Simulation summary

At the MACE-MPA-0 (machine-learned potential) level, rhombohedral BaIr₂Ni [R3̄m, No. 166] shows a lowest q = 0 optical phonon frequency ν_opt (minus sign if imaginary) of -28.09 cm-1. At the PET-OMat-S (machine-learned potential) level, SrAg4Sb2 [R-3m] (+2% uniaxial strain along [11-20]) (remark: without LO-TO splitting) shows a top zone-centre optical mode of 131 cm-1. At the BEEF-vdW level, antiperovskite Mn3PtN [Pm-3m] (remark: not the ground state) shows a net magnetic moment μ of 2.04 Bohr magnetons per atom. At the PBEsol level, tetragonal Ga₄CO₄ [I4̄, No. 82] shows a computed direct gap E_g,dir of 2.090 eV. According to LDA, monoclinic NaAuF₂ [P2₁/m, No. 11] has a density of states N(E) averaged over approximately E_F ± 0.4 eV of 0.286 states/eV per atom. According to r²SCAN, CoAgCu3 [R3m] has a volume of 12.7 A^3/atom. According to PBEsol, TaW2Mo [C2/m] has a lowest q = 0 optical phonon frequency ν_opt (minus sign if imaginary) of 132.9 cm-1, an electron-phonon coupling parameter of 0.185 and an electron mean free path at 300 K of 25.36 nm. At the LDA level, Hf8Pd [I4/mmm] shows a density of states N(E) averaged over approximately E_F ± 0.2 eV of 1.192 states/eV per atom. According to PET-MAD-S 1.6 (machine-learned potential), tetragonal ScPd₅Si [P4/mmm, No. 123] has a G_VRH of 54.99 GPa, a Hill Young's modulus E_H of 145.3 GPa, a C11 of 190.8 GPa, a C12 of 124.3 GPa, a C13 of 94.87 GPa and a C33 of 210.2 GPa. At the PBEsol level, MgZnSSe [Pmm2] (-1% biaxial strain in the (001) plane) shows a computed direct gap E_g,dir of 1.965 eV. At the PBEsol level, orthorhombic lanthanum oxysulphide (La₂O₂S) [Pnnm, No. 58] shows a volume of 19.2 A^3/atom. In the lab, La2O2S (P-3m1) shows a volume of 19.70 Å³/atom (diffraction). At the PBEsol level, Ge2N2O [Cmc21] (+2% uniaxial strain along [010], other dimensions held) (remark: without LO-TO splitting) shows a top zone-centre optical mode of 878 cm-1.